1. ScHfAg(001) (#62), 12.0 Å thick film: HSE calculated E_g 0.00 eV
2. Mg4Rh3Ni (#166), Ca-on-Mg substitution (CaMg) (next to 3 Ni and 5 Rh), 1/16 substitution: N12 average DOS within approximately ±0.4 eV of the Fermi level 0.602 states/eV per atom
3. cobalt(II) antimonate (#162): HSE (remark: not the ground state) highest spin moment of any atom 2.774 μ_B [observed: CoSb2O6 (P42/mnm): ordered moment = 3.3 μB (powder, for Co, neutron diffraction)]
4. MoCoNi2Si5 (Imm2), (100) surface, 5.7 Å film: GGA-PBEsol E_vac − E_F 4.74 eV
5. CrAg8 (#139): PET-OMat-S (machine-learned potential) lowest zone-center optical phonon frequency (negative if imaginary) 83.47 cm⁻¹
6. TiAu4(101) (#87), 13.5 Å thick film: SOGGA (remark: doubtful: it includes the strain energy of another functional's geometry) surface energy 1.89 J/m²
7. SrPdNiAl5(100) (#44), 10.1 Å thick film: GGA-PBEsol average DOS within approximately ±0.2 eV of the Fermi level 0.567 states/eV per atom
8. Al3BP3As (Pmm2): r²SCAN a 3.709 angstrom, b lattice parameter 7.521 angstrom, c-axis lattice parameter 5.343 angstrom